Calculated properties

When hexagonal hafnium nitride (HfN) (P6_3/mmc) (uniaxial ε_[0001] = -2.25%, ε_⊥ = 0) is calculated with MS-PBEl, the calculated energy band gap is 0.00 eV. Experimentally, unstrained HfN (Fm-3m) has a band gap of 0 eV (a metal, no gap).